How well do first-principles methods describe Ba3GaS4Br (Pnma)?

Volume
- calculated, r2SCAN+rVV10: 28.02 Å³/atom
- lab: 27.56 Å³/atom (153 K, diffraction)